Computed values

| crystal | symmetry | theory | remark | result | experimental value |
|---|---|---|---|---|---|
| AgMg4Ti5O16 | No. 1 | DFT-r2SCAN | - | maximum magnetic moment on an individual atom 0.30 μB; magnetisation μ0M 0.00 T; energy advantage of parallel spin alignment over the best alternative arrangement -17 meV per magnetic atom | - |
| Cu2Mg(PO4)2 | No. 1 | r²SCAN+U+rVV10 | - | maximum magnetic moment on an individual atom 0.76 μB; magnetisation μ0M 0.00 T; energy advantage of parallel spin alignment over the best alternative arrangement -4 meV per magnetic atom | - |
| CePdAs | No. 194 | DFT-r2SCAN | the magnetic order is undecided | maximum magnetic moment on an individual atom 1.01 μB; magnetisation μ0M 0.18 T; Fermi-level spin polarization magnitude 72 %; energy advantage of parallel spin alignment over the best alternative arrangement 0.0 meV per magnetic atom | - |
| Co2MnAl | No. 225 | DFT-r2SCAN | - | maximum magnetic moment on an individual atom 2.85 μB; magnetisation μ0M 1.06 T; Fermi-level spin polarization magnitude 39 %; energy advantage of parallel spin alignment over the best alternative arrangement 40 meV per magnetic atom | saturation magnetisation 0.988 T (bulk) |
| Ti5Rh | No. 123 | DFT-r2SCAN | - | maximum magnetic moment on an individual atom 0.96 μB; magnetisation μ0M 0.00 T; Fermi-level spin polarization magnitude 0.00 %; energy advantage of parallel spin alignment over the best alternative arrangement -60 meV per magnetic atom | - |
| NiIn8As7S32 | No. 5 | r²SCAN+rVV10 | the magnetic order is undecided | maximum magnetic moment on an individual atom 0.46 μB; magnetisation μ0M 0.01 T; energy advantage of parallel spin alignment over the best alternative arrangement -1 meV per magnetic atom | - |
| ZrTiPd | No. 38 | DFT-r2SCAN | the magnetic order is undecided | maximum magnetic moment on an individual atom 0.37 μB; magnetisation μ0M 0.06 T; Fermi-level spin polarization magnitude 2 %; energy advantage of parallel spin alignment over the best alternative arrangement 1 meV per magnetic atom | - |
| AgCrF4 | No. 14 | DFT-HSE06 | the magnetic order is undecided | maximum magnetic moment on an individual atom 2.39 μB; magnetisation μ0M 0.00 T | - |
| Ni5Pd3 | No. 123 | DFT-r2SCAN | the magnetic order is undecided | maximum magnetic moment on an individual atom 0.90 μB; magnetisation μ0M 0.54 T; Fermi-level spin polarization magnitude 68 %; energy advantage of parallel spin alignment over the best alternative arrangement 2 meV per magnetic atom | - |
| Y2FeAl3 | R-3m | DFT-r2SCAN | - | maximum magnetic moment on an individual atom 2.86 μB; magnetisation μ0M 0.27 T; Fermi-level spin polarization magnitude 19 %; energy advantage of parallel spin alignment over the best alternative arrangement 14 meV per magnetic atom | - |
| Y16TaMo15O48 | No. 2 | DFT-HSE06 | the magnetic order is undecided | maximum magnetic moment on an individual atom 1.58 μB; magnetisation μ0M 0.01 T; energy advantage of parallel spin alignment over the best alternative arrangement -99 meV per magnetic atom | - |
| Cs3P2 | C2/c | r²SCAN+rVV10 | - | maximum magnetic moment on an individual atom 0.15 μB; magnetisation μ0M 0.06 T; Fermi-level spin polarization magnitude 100 % | - |
| ZnScCrS4 | No. 74 | DFT-r2SCAN | - | maximum magnetic moment on an individual atom 2.76 μB; magnetisation μ0M 0.00 T; energy advantage of parallel spin alignment over the best alternative arrangement -9 meV per magnetic atom | - |
| Gd3GaO | Pm-3m | r²SCAN+rVV10 | - | maximum magnetic moment on an individual atom 7.01 μB; magnetisation μ0M 0.00 T; Fermi-level spin polarization magnitude 0.00 %; energy advantage of parallel spin alignment over the best alternative arrangement -25 meV per magnetic atom | - |
| Zn2Ta2VO8 | No. 15 | r²SCAN+rVV10 | - | maximum magnetic moment on an individual atom 2.09 μB; magnetisation μ0M 0.00 T; energy advantage of parallel spin alignment over the best alternative arrangement -58 meV per magnetic atom | - |
| SrRh | No. 166 | DFT-r2SCAN | the magnetic order is undecided | maximum magnetic moment on an individual atom 0.65 μB; magnetisation μ0M 0.00 T; Fermi-level spin polarization magnitude 0.00 %; energy advantage of parallel spin alignment over the best alternative arrangement -2 meV per magnetic atom | - |
| VNi5Pt6 | Cmmm | DFT-r2SCAN | - | maximum magnetic moment on an individual atom 0.92 μB; magnetisation μ0M 0.33 T; Fermi-level spin polarization magnitude 56 % | - |
| CoIn2 | No. 70 | DFT-r2SCAN | the magnetic order is undecided | maximum magnetic moment on an individual atom 1.52 μB; magnetisation μ0M 0.00 T; Fermi-level spin polarization magnitude 0.00 %; energy advantage of parallel spin alignment over the best alternative arrangement -9 meV per magnetic atom | - |
| M6C carbide (W3Fe3C) | - | revTPSS | - | maximum magnetic moment on an individual atom 0.95 μB; magnetisation μ0M 0.00 T; Fermi-level spin polarization magnitude 0.00 %; energy advantage of parallel spin alignment over the best alternative arrangement -6 meV per magnetic atom | - |
| Bi5Ir2O12 | No. 12 | r²SCAN+rVV10 | - | maximum magnetic moment on an individual atom 0.23 μB; magnetisation μ0M 0.00 T; Fermi-level spin polarization magnitude 0.00 %; energy advantage of parallel spin alignment over the best alternative arrangement -5 meV per magnetic atom | - |
| Hg7Cd8ReTe8S8 | P1 | r²SCAN+rVV10 | - | maximum magnetic moment on an individual atom 1.43 μB; magnetisation μ0M 0.04 T | - |
| BaScO3 | No. 221 | DFT-r2SCAN | - | maximum magnetic moment on an individual atom 0.34 μB; magnetisation μ0M 0.16 T; energy advantage of parallel spin alignment over the best alternative arrangement 24 meV per magnetic atom | - |
| VIn31Sn16Se16 | P2 | r²SCAN+rVV10 | - | maximum magnetic moment on an individual atom 2.06 μB; magnetisation μ0M 0.00 T; energy advantage of parallel spin alignment over the best alternative arrangement -2 meV per magnetic atom | - |
| Mn6Fe7 | No. 2 | DFT-r2SCAN | - | maximum magnetic moment on an individual atom 3.46 μB; magnetisation μ0M 0.00 T; Fermi-level spin polarization magnitude 0.00 % | - |
| In8Mo(PF6)7F6 | P-1 | DFT-r2SCAN | the magnetic order is undecided | maximum magnetic moment on an individual atom 0.51 μB; magnetisation μ0M 0.01 T; energy advantage of parallel spin alignment over the best alternative arrangement 0.0 meV per magnetic atom | - |
| Mn3Os2Si3 | P63/mcm | DFT-r2SCAN | - | maximum magnetic moment on an individual atom 3.45 μB; magnetisation μ0M 0.00 T; Fermi-level spin polarization magnitude 0.00 %; energy advantage of parallel spin alignment over the best alternative arrangement -21 meV per magnetic atom | - |
| EuCu4P3 | No. 123 | r²SCAN+rVV10 | the magnetic order is undecided | maximum magnetic moment on an individual atom 6.68 μB; magnetisation μ0M 0.66 T; Fermi-level spin polarization magnitude 10 %; energy advantage of parallel spin alignment over the best alternative arrangement 5 meV per magnetic atom | - |
| Ti6PtSb | No. 200 | DFT-r2SCAN | the magnetic order is undecided | maximum magnetic moment on an individual atom 0.23 μB; magnetisation μ0M 0.00 T; Fermi-level spin polarization magnitude 0.00 %; energy advantage of parallel spin alignment over the best alternative arrangement -2 meV per magnetic atom | - |
| Gd2HfO5 | No. 63 | DFT-HSE06 | - | maximum magnetic moment on an individual atom 6.84 μB; magnetisation μ0M 0.00 T; energy advantage of parallel spin alignment over the best alternative arrangement -2 meV per magnetic atom | - |
| Sc2MnNi3 | No. 194 | DFT-r2SCAN | - | maximum magnetic moment on an individual atom 3.32 μB; magnetisation μ0M 0.49 T; Fermi-level spin polarization magnitude 20 %; energy advantage of parallel spin alignment over the best alternative arrangement 86 meV per magnetic atom | - |
| Na8Tl7PbNi8F48 | No. 149 | DFT-HSE06 | the magnetic order is undecided | maximum magnetic moment on an individual atom 1.77 μB; magnetisation μ0M 0.01 T; energy advantage of parallel spin alignment over the best alternative arrangement 0.0 meV per magnetic atom | - |
| double perovskite Ca2NiWO6 | - | r²SCAN+U+rVV10 | - | maximum magnetic moment on an individual atom 1.70 μB; magnetisation μ0M 0.00 T; energy advantage of parallel spin alignment over the best alternative arrangement -11 meV per magnetic atom | ordered moment 1.94 μB (for Ni, at 10 K, by neutron diffraction, on a powder) |